- beta-indium monoselenide (space group P6_3/mmc): HSE06@PBE calculated band gap 0.98 eV [observed: band gap = 1.34 eV (12 K, photoluminescence)]
- AgCuS (space group Pnma), +1.5% uniaxial strain along [010], other dimensions held: DFT (PBE) calculated band gap 0.64 eV [observed: unstrained AgCuS (room-temperature orthorhombic (beta), Cmc21): band gap = 1.25 eV (powder, 300 K, diffuse reflectance)]
- monoclinic AlScGaInO6 (space group Cm), at 7.5 GPa: HSE06 hybrid DFT calculated band gap 4.58 eV
- rhombohedral palladium (space group R-3m): DFT-LDA calculated band gap 0.00 eV [observed: Pd (Fm-3m): band gap = 0 eV (a metal, no gap)]
- tetragonal PbLi2GeS4 (space group I-4), -1% biaxial strain in the (001) plane: HSE06 hybrid DFT calculated band gap 2.05 eV [observed: unstrained PbLi2GeS4 (I-42m): band gap = 2.41 eV]
- rhombohedral ScSb3Se3Te3 (space group R3m): GW (G0W0@PBE) (remark: doubtful: the step to a band edge, which was taken from another method's bands, may not hold here) calculated band gap 0.49 eV
- stannite-type CdCu2SiTe4, at 2 GPa: DFT (PBEsol) calculated band gap 0.47 eV
- monoclinic AlGaMn4P4 (space group C2/m): r2SCAN meta-GGA calculated band gap 0.00 eV
- orthorhombic Ti2ZrPb3O9 (space group Pmm2), +1% biaxial strain in the (001) plane: r2SCAN meta-GGA calculated band gap 2.42 eV
- tetragonal Au2CaO4 (space group I4_1/a): HSE06@PBE calculated band gap 3.21 eV
- orthorhombic selenium (space group Pmma): vdW-DF2 calculated band gap 0.00 eV [observed: Se (P3121): band gap = 1.8 eV (0 K)]
- trigonal Bi2SbSe3 (space group P3m1): HSE06 hybrid DFT calculated band gap 0.00 eV
- cubic perovskite NbSrO3 (space group Pm-3m): AM05 calculated band gap 0.00 eV
- orthorhombic HInO2 (space group Pmn2_1): HSE06@PBE calculated band gap 3.79 eV [observed: optical gap = 3.7 eV (at an unstated temperature, by diffuse reflectance, on a powder)]
- hexagonal AlNbTiC (space group P-6m2), +1% uniaxial strain along [0001]: DFT (PBEsol) calculated band gap 0.00 eV
- tetragonal ZnBe3O4 (space group I-42m), +1% biaxial strain in the (001) plane: PBE0@PBE calculated band gap 7.03 eV
- orthorhombic arsenic trichloride (space group P2_12_12_1), -3% uniaxial strain along [001]: GLLB-SC calculated band gap 5.87 eV
- cubic SnNiCuAg (space group F-43m): DFT (PBE) calculated band gap 0.00 eV
- hexagonal MoNbS4 (space group P-6m2), +3% biaxial strain in the (0001) plane: DFT-LDA calculated band gap 0.00 eV
- WSSe, free-standing 2D crystal: DFT (PBE) calculated band gap 1.62 eV
- LaLuTaNbO8 (space group P2), +2% biaxial strain in the (010) plane: LAK calculated band gap 4.06 eV
- macedonite (lead titanate), +2.4% uniaxial strain along [110], other dimensions held: HSE06 hybrid DFT calculated band gap 2.91 eV
- open-framework silicon (Si24), -1.5% biaxial strain in the (001) plane: HSE06 hybrid DFT calculated band gap 1.03 eV [observed: unstrained Si (orthorhombic o-Si24 (CAS zeolite type), Cmcm): band gap = 1.3 eV (quasidirect, approximate)]
- W2MoTaN4 (space group P3m1), -3.6% uniaxial strain along [1-100]: r2SCAN meta-GGA calculated band gap 0.00 eV
- NaLiNb2O6 (space group R32): DFT (PBE) calculated band gap 2.30 eV
- cubic zirconium silicate (space group F-43m), -1.5% biaxial strain in the (110) plane: GW (G0W0@PBEsol) calculated band gap 7.15 eV [observed: unstrained ZrSiO4 (amorphous): band gap = 6.0 eV]
- tetragonal CoRu2Nb (space group P4/mmm): DFT (PBEsol) calculated band gap 0.00 eV
- AlSb (space group F-43m): HSE06 hybrid DFT calculated band gap 1.84 eV [observed: band gap = 1.63 eV (300 K)]
- SiGe (space group P3m1), -1% uniaxial strain along [0001]: HSE06 hybrid DFT calculated band gap 1.03 eV [observed: Si0.5Ge0.5 (alloy, amorphous): optical gap = 1.43 eV (film, hydrogenated a-Si,Ge:H, about 50 at.% Ge, magnetron sputtered, Tauc plot)]
- chalcopyrite copper aluminum disulfide (space group I-42d): GLLB-SC calculated band gap 3.62 eV [observed: band gap = 3.5 eV (optical absorption and thermoreflectance)]
- rhombohedral Sb10S3 (space group R-3m): r2SCAN+rVV10 calculated band gap 0.00 eV
- tetragonal In3PSb2 (space group I-4m2), +1.5% biaxial strain in the (001) plane: DFT (PBE) calculated band gap 0.00 eV